According to r2SCAN meta-GGA, LaNiRhSn2 (space group P4/nmm, no. 129) has a cell volume per atom of 21 Å³ per atom.
At the r2SCAN meta-GGA level, ordered BaZn2Ga0.5Al1.5 (space group P-4m2, no. 115) shows a cell volume per atom of 22 Å³ per atom.
At the r²SCAN+rVV10 level, cesium hexachlororhenate (space group Fm-3m, no. 225) shows a cell volume per atom of 29 Å³ per atom. Experiment gives it a volume of 29.96 Å³/atom (diffraction).
At the r2SCAN meta-GGA level, CoRh6Pt2 (space group C2/m, no. 12) shows a cell volume per atom of 14 Å³ per atom.
At the r2SCAN meta-GGA level, Sc10C3Bi4 (space group I4/mmm, no. 139) shows a cell volume per atom of 20 Å³ per atom.
According to r2SCAN meta-GGA, BaRhAg2In4 (space group R-3m, no. 166) has a cell volume per atom of 24 Å³ per atom.
According to r²SCAN+rVV10, Bi5CuS8 (space group F-43m, no. 216) has a cell volume per atom of 26 Å³ per atom.
According to r2SCAN meta-GGA, Y6RhZn (space group I4/mmm, no. 139) has a cell volume per atom of 28 Å³ per atom.
According to r2SCAN meta-GGA, Fe2Co2Ge (space group R-3m, no. 166) has a cell volume per atom of 12 Å³ per atom.
According to r2SCAN meta-GGA, Sc2NiAg (space group P4/mmm, no. 123) has a cell volume per atom of 18 Å³ per atom.
At the r2SCAN meta-GGA level, Y2Th (space group R-3m, no. 166) shows a cell volume per atom of 32 Å³ per atom.
According to r2SCAN meta-GGA, Nb3GaC2 (space group P63/mmc, no. 194) has a cell volume per atom of 13 Å³ per atom.
According to r²SCAN+U, Ce2FeO5 (space group Pnma, no. 62) has a cell volume per atom of 14 Å³ per atom.
According to r2SCAN meta-GGA, BaCu6P2 (space group P4/mmm) has a cell volume per atom of 16 Å³ per atom.
According to r²SCAN+U, Rb2Co2PaO6 (space group Cm, no. 8) has a cell volume per atom of 18 Å³ per atom.
At the r2SCAN meta-GGA level, FeMoN2 (space group P63/mmc, no. 194) shows a cell volume per atom of 10 Å³ per atom.
At the r2SCAN meta-GGA level, MoNi9Al2 (space group P4/mmm, no. 123) shows a cell volume per atom of 11 Å³ per atom.
At the r2SCAN meta-GGA level, AmClF2 (space group Cmcm, no. 63) shows a cell volume per atom of 18 Å³ per atom.
At the r2SCAN meta-GGA level, CaPdCuZn (space group R3m, no. 160) shows a cell volume per atom of 19 Å³ per atom.
According to r2SCAN meta-GGA, Mn3Ni2Pt3 (space group Immm, no. 71) has a cell volume per atom of 14 Å³ per atom.
According to r2SCAN meta-GGA, Y5Zn2Ga (space group I4/mcm) has a cell volume per atom of 26 Å³ per atom.
At the r2SCAN meta-GGA level, Sm3Re2O9 (space group P-1, no. 2) shows a cell volume per atom of 13 Å³ per atom. Measurements on it find a volume of 12.95 Å³/atom (diffraction).
At the r2SCAN meta-GGA level, BaAgScS3 (space group Cmcm, no. 63) shows a cell volume per atom of 23 Å³ per atom.
According to r2SCAN meta-GGA, Ni5Ge3 (space group Cmmm, no. 65) has a cell volume per atom of 12 Å³ per atom.